{"formula": "ZnSc5GaAl4O16", "sg": "P2/m", "xc": "r²SCAN", "average surface energy γ_avg of the Wulff particle [J/m²]": 0.67, "proportion of the equilibrium particle surface occupied by the dominant facet type [%]": 65, "Wulff shape flatness": 3.29, "elongation of the Wulff shape": 1.06, "sphericity Ψ of the equilibrium particle shape": 0.69, "E_f of a 5 nm nanoparticle [eV/atom]": -3.232}
{"formula": "monoclinic Sc₃CO₂", "sg": "C2/m", "xc": "r²SCAN", "atomic volume [Å³ per atom]": 11.6}
{"formula": "monoclinic W₄Ta₃Hf₅C₁₂", "sg": "C2/m", "xc": "r²SCAN", "bulk modulus K [GPa]": 319}
{"formula": "tetragonal SnTa₂ZrN", "sg": "P4/nmm", "xc": "r²SCAN", "total magnetic moment per atom [μ_B/atom]": 0.00}
{"formula": "spinel Al₂CdS₄", "sg": "Fd-3m", "xc": "r2SCAN+rVV10", "total magnetic moment per atom [μ_B/atom]": 0.00}
{"formula": "tetragonal GaInZnP₄H₄", "sg": "P-42₁m", "xc": "HSE", "calculated Eg^dir [eV]": 2.59, "density ρ [g/cc]": 2.96, "formation energy with respect to competing phases [meV per atom]": 46}
{"formula": "orthorhombic AuCuTi₂Si₂", "sg": "Pmn2₁", "case": "(103) slab", "xc": "r²SCAN", "E_surf [J/m²]": 1.76}
{"formula": "rhombohedral GaCu₂Sr", "sg": "R-3m", "xc": "r²SCAN", "atomic volume [Å³ per atom]": 20.7, "measured": "volume = 20.96 Å³/atom (diffraction)"}
{"formula": "monoclinic Ir₇Rh₃Ni₂W₄", "sg": "Pm", "case": "species: O2", "xc": "r²SCAN", "energy released on O₂ uptake [eV per molecule]": 5.85, "first-step O₂ uptake by mass [%]": 0.9}
{"formula": "orthorhombic ZrZnK₂Se₄", "sg": "Pmn2₁", "xc": "r2SCAN+rVV10", "total magnetic moment per atom [μ_B/atom]": 0.00}
{"formula": "trigonal La₂SrGeTe₂", "sg": "P-3m1", "xc": "r2SCAN+rVV10", "atomic volume [Å³ per atom]": 33.9}
{"formula": "trigonal Al₁₇Au₁₈AsS₃₆", "sg": "P-3m1", "xc": "B3LYP", "total magnetic moment per atom [μ_B/atom]": 0.00}